Calculated properties

MoMn [Cmmm], (010) surface, 6.4 Å film / PBE (remark: doubtful) / work function φ 4.25 eV
TaNb2N3 [P-6m2], neutral N interstitial, 24-atom cell / PBE (remark: doubtful) / N(E) within ~0.4 eV of E$_F$ 0.209 states/eV per atom
SnHfO$_4$ [I4$_1$/amd] / PBEsol / ρ$_{calc}$ 7.785 g cm⁻³ / avg. NN distance r$_{NN}$ 1.967 Å / lattice parameter along the a axis 6.734 Å / lattice constant c 6.795 Å / average bond length from Sn to its 4 closest atoms 1.942 Å
orthorhombic nickel monosilicide [Pnma], (100) slab, 10.3 Å thick layer / LDA / work function φ 5.04 eV; vs expt.: NiSi (Pnma): work function = 4.84 eV (approximate value)
YKS$_2$ [R$\bar{3}$m], (11$\bar{2}$0) slab, 6.1 Å thick layer / HSE06@PBE / calculated band gap E$_g$ 3.04 eV; vs expt.: YKS2 (R-3m): band gap = 4.01 eV (doped, band edge in photoluminescence excitation)
Sn$_2$SSe [Pmn2$_1$], (100) slab, 4.1 Å thick layer / HSE06 / calculated band gap E$_g$ 1.45 eV
TlAgLu$_2$ [Fm$\bar{3}$m], point defect Au$_{\mathrm{Ag}}$, with 25% gold / LDA / N(E) within ~0.4 eV of E$_F$ 0.720 states/eV per atom
AlInSb$_2$ [I$\bar{4}$2d], (110) slab, 9.0 Å thick layer / HSE06@PBE / calculated band gap E$_g$ 1.27 eV